With HSE06, we obtain for cubic gallium nitride (remark: doubtful: it includes the strain energy of another functional's geometry) a total energy per atom referenced to the wurtzite (B4) structure of 8.84 meV atom⁻¹.
Calculations on In2Al2AsSb3 in R3m (on the lattice of In2Al2PSb3) with LAK (remark: doubtful: the gap is so narrow that the bands may be crossed or inverted) yield a theoretical direct gap Eg,dir of 0.088 eV.
With PBEsol, we obtain for cobalt disilicide in I4/mcm (at 4.5 GPa) (remark: without LO-TO splitting) a top zone-centre optical mode of 454 cm-1.
Calculations on BaCdS2O8 in R-3 with HSE06 (remark: doubtful) yield an orientationally averaged effective hole mass (harmonic average) of 3.540 m0.
Calculations on TaPd in P4/nmm (-0.8% uniaxial strain along [100]) with EAM (force field) (remark: without LO-TO splitting) yield a top zone-centre optical mode of 164 cm-1.
Calculations on LiFe2Si in Fm-3m with WC yield a density of states within about 0.2 eV of the Fermi energy of 1.231 states/eV per atom, an average Fermi velocity of 2.548 10⁵ m/s, a spin polarization ratio near the Fermi energy of -79.25 % and a highest spin moment of any atom of 1.231 μB.
With PBEsol, we obtain for ordered ZnS0.5Te0.5 in P3m1 (+3% uniaxial strain along [11-20], other dimensions held) a strain energy per atom of 6.055 meV atom⁻¹ and a longitudinal stress in uniaxial tension (+) or compression (−) of 2.682 GPa.
Calculations on ordered Fe4CoSn0.5Ge0.5 in I4/mmm with HSE06 yield a theoretical band gap Eg of 0.00 eV.
With PBEsol+DMFT, we obtain for VNb2C2 in R-3m a largest paramagnetic-state d-shell local moment at long times of 0.065 μB, an instantaneous d-shell moment (maximum over sites) of 1.751 μB and an effective mass enhancement of 1.120.
With PET-OMAD-S (machine-learned potential), we obtain for HfWTiN3 in P-3m1 an elastic constant C44 of 185.3 GPa, a Hill-averaged Poisson ratio of 0.337, a speed of sound (longitudinal, polycrystalline) of 5.967 km/s, a polycrystalline transverse sound velocity of 2.961 km/s and a Debye temperature (elastic) of 455.9 K.
With SevenNet-l3i5 (machine-learned potential), we obtain for Mg3Au2Ag in P4/mmm an atomic volume of 18.2 A^3/atom.
In the lab, unstrained Ni0.5Pt0.5 (alloy, Fm-3m) shows an ordered moment of 0.28 μB (for Ni, magnetic diffuse neutron scattering). Calculations on NiPt in P4/mmm (on the lattice of RuPt) with AM05 yield a density of states within about 0.2 eV of the Fermi energy of 1.671 states/eV per atom, an average Fermi velocity of 3.011 10⁵ m/s, a spin polarization ratio near the Fermi energy of -65.86 % and a highest spin moment of any atom of 0.796 μB.
With r2SCAN, we obtain for HfNbCAl in P63mc an intrinsic resistivity at 300 K of 20.0 μΩ-cm.
Calculations on LaAgMgGa4 in P4/mmm with SOGGA yield an atomic volume of 20.4 A^3/atom.
As measured, GeS (Pnma) has a volume of 20.54 Å³/atom (diffraction). With LAK, we obtain for cubic germanium monosulfide in Fm-3m an atomic volume of 21.0 A^3/atom.
Calculations on AgSbSe in Pmn21 with r²SCAN-L (remark: doubtful: it includes the strain energy of another functional's geometry) yield a formation energy of -0.05 eV atom⁻¹.
With B3LYP, we obtain for ordered CdSn0.5Ge0.5N2 in I-4 a theoretical direct gap Eg,dir of 1.466 eV, a shear modulus (VRH average) of 65.73 GPa, an aggregate Young's modulus Y (VRH) of 169.8 GPa, an elastic constant C11 of 197.8 GPa, an elastic constant C12 of 103.3 GPa and an elastic constant C13 of 112.0 GPa.
Calculations on H4NiO2Br2 in C2/m with PBEsol yield a lowest optical-branch frequency at the BZ center (negative for an imaginary mode) of -218.7 cm-1.
Experiment gives SiC (α, wurtzite type, P63mc) at ambient pressure a static permittivity of 10.2. With r²SCAN+D4, we obtain for 8H-silicon carbide (at 2 GPa) a static dielectric constant ε0 of 9.8.
Calculations on SnSiAs2 in I-42d with PET-OMAD-S (machine-learned potential) yield an atomic volume of 23.9 A^3/atom.
Calculations on NaBrF2 in P63/mmc with DD-r²SCANH yield a theoretical direct gap Eg,dir of 5.678 eV.
With PBEsol, we obtain for Sr2MnPbTe4 in P2/m an atomic volume of 32.3 A^3/atom.
With r²SCAN+D3(BJ)-ATM, we obtain for Ta3VW4 in Cmmm an atomic volume of 16.1 A^3/atom.
In experiments on Ca2LaNbO6 (P21/c), the static permittivity is 23 (ceramic, at microwave frequency). With PBEsol, we obtain for Ca2LaNbO6 in R3 a static dielectric constant ε0 of 21.8.
In the lab, BN (r-BN, R3m) at ambient pressure shows a = 2.504, c = 10.01 Å. In the lab, BN (rhombohedral, R3m) at ambient pressure shows a density of 2.25 g/cm³. With r²SCAN+rVV10, we obtain for r-BN in R3m (at 2 GPa) a lattice parameter along the a axis of 2.498 Å, a unit-cell parameter c of 9.309 Å, a ρ of 2.458 g cm⁻³, an average nearest-neighbour interatomic distance of 1.442 Å, a shortest B–X distance (X in the first shell) of 1.442 Å and a distance from boron to the furthest atom in its first coordination sphere of 1.442 Å.
With r2SCAN, we obtain for BaAg2HfS4 in I222 (remark: doubtful) an electron effective mass m* of 0.81 m0.
Experimentally, ScPO4 (I41/amd) has an optical gap of 7.5 eV (powder, exciton peak in VUV luminescence excitation spectrum). Calculations on scandium phosphate in Cmmm with HSE06 yield a theoretical band gap Eg of 3.07 eV.
With r2SCAN, we obtain for ordered Hg0.2Cd0.8Se0.8Te0.2 in Imm2 a lowest optical-branch frequency at the BZ center (negative for an imaginary mode) of 23.66 cm-1.
Calculations on Ag2InSn in Amm2 with HISS yield a density of states within about 0.2 eV of the Fermi energy of 0.242 states/eV per atom and an average Fermi velocity of 11.18 10⁵ m/s.
Calculations on Rh2In2Sn in P-3m1 with SevenNet-l3i5 (machine-learned potential) yield a lowest optical-branch frequency at the BZ center (negative for an imaginary mode) of 84.62 cm-1.
Calculations on Ba2YAsO6 in Fm-3m with r2SCAN yield a lowest optical-branch frequency at the BZ center (negative for an imaginary mode) of 122.3 cm-1, a mean κ_lat (T = 300 K) of 8.772 W m-1 K-1 and a κl,avg (300 K, no isotope scattering) of 8.807 W m-1 K-1.
As measured, Sc2Se3 (Fddd) has a band gap of 2.13 eV. With PBEsol, we obtain for scandium(III) selenide in Immm a theoretical band gap Eg of 0.41 eV.